Calculated properties

compound  symmetry  case  functional  remark  result  measured
magnesium zirconate  R-3  (0001)-oriented surface, on: cation  r2SCAN meta-GGA  -  E_ads(H2O) on a metal or metalloid ion -0.97 eV; E_ads(NH3) on a metal or metalloid ion -1.05 eV; cation-site adsorption energy of H2O relative to that of NH3 0.08 eV  -
La3Pd6Ga2  Im-3m  -  r2SCAN meta-GGA  the magnetic order is undecided  net magnetic moment μ 0.0 μ_B/atom  -
cadmoselite (cadmium selenide)  -  N_{i}  the study of a defect (r2SCAN, against HSE06's band edges)  -  defect formation energy for a midgap Fermi level, minimized over the allowed atomic chemical potentials 4.49 eV; midgap interstitial formation energy E_form relative to the elemental phase 3.46 eV  -
rock-salt lead sulfide  -  -  the study of doping limits (r2SCAN+rVV10, against HSE06's band edges)  -  E_CBM − E_pin for n-type doping -0.24 eV; p-type dopability limit above the valence band edge -0.63 eV  -
Sc3MnC4  Immm  -  r2SCAN meta-GGA  -  max. atomic moment 2.56 μB; spontaneous magnetization 0.00 T; unsigned degree of spin polarisation at EF 0.00 %; min(E_non-FM) − EFM -43 meV per magnetic atom  -
MgBe2N2  P-3m1  (0001) surface  r2SCAN meta-GGA  -  specific surface energy 1.5 J/m^2  -
Y3Zn4Al7  C2/m  -  r2SCAN meta-GGA  -  specific surface energy of the easiest face in its most favourable termination 1.16 J/m^2; WF of the most easily formed facet in its most stable termination 4.07 eV  -
Si1 Te1 Y2  I4_1/amd  -  HSE06 hybrid DFT  -  calculated band gap Eg 0.0 eV  -
Ca1 F4 La2 S2  I4/mmm  -  a hybrid's calculation of manganese's light (HSE06 ΔSCF on r2SCAN+U's structure, scaled to measurement)  -  luminescence energy of divalent manganese 2.529 eV  -
Al4 C4 Si1  P6_3mc  (21-30)-oriented surface  r2SCAN meta-GGA  -  specific surface energy 2.0 J/m^2  -
Ag2 Ba1 Te4 Tl1  I4mm  -  r2SCAN meta-GGA  -  heat of formation -0.7 eV per atom  -
Fe5Pt6Ga  Immm  -  r2SCAN meta-GGA  -  heat of formation -0.4 eV per atom  -
BiMoO4  P-1  -  r2SCAN meta-GGA  -  average volume per atom 13 A^3/atom  -
monoclinic gallium(III) sulfide  Cc  Mn_{i}  r2SCAN meta-GGA  -  volume change on inserting one Mn atom 20.7 Å³; change in total magnetic moment of the cell on adding one Mn atom 3.33 μB  -
Ag1 Cd2 In1 S4  Cm  -  r2SCAN meta-GGA  -  bulk modulus 57 GPa  -
Cu1 Sb31 Sc32  Im-3m  -  r2SCAN meta-GGA  -  max. atomic moment 0.28 μB; spontaneous magnetization 0.08 T; unsigned degree of spin polarisation at EF 48 %; min(E_non-FM) − EFM 5 meV per magnetic atom  -
Bi1 Hg8  C2/m  -  r2SCAN+rVV10  -  G-modulus 6 GPa; elastic modulus 17 GPa  -
Ca1 Ge1 Se2  P2_1/c  -  r2SCAN+rVV10  -  ρ_calc 4.43 g/cm3; energy relative to competing phases 33 meV per atom; atomization energy per atom 4.18 eV per atom  -
Cu1 Rh2 Ti1  P4/mmm  -  r2SCAN meta-GGA  -  ρ_calc 9.80 g/cm3; energy relative to competing phases 10 meV per atom; atomization energy per atom 5.44 eV per atom; electronic DOS g(EF) 0.96 per eV per atom  -
rock-salt vanadium carbide  Fm-3m  spin polarization neglected  r2SCAN meta-GGA  -  ρ_calc 5.87 g/cm3; atomization energy per atom 6.68 eV per atom; electronic DOS g(EF) 0.537 per eV per atom  VC (NaCl type, Fm-3m): density = 5.81 g/cm³ (theoretical density), cohesive energy = 6.93 eV per atom
Sr2B2O5  P21/c  -  an optimally tuned hybrid (PBE-based)  -  SR exact-exchange weight from optimal tuning 35.0 %; Wannier spread Ω of the orbital used for tuning 1.26 Å²  -
Al1 Cs1 Se2  C2/c  -  HSE06 hybrid DFT  -  calculated band gap Eg 3.9 eV  -
Al3 Fe7  C2/m  -  r2SCAN meta-GGA  -  net magnetic moment μ 1.7 μ_B/atom  -
parkerite-type Ni3Bi2S2  -  -  r2SCAN meta-GGA  -  bulk modulus 67 GPa  -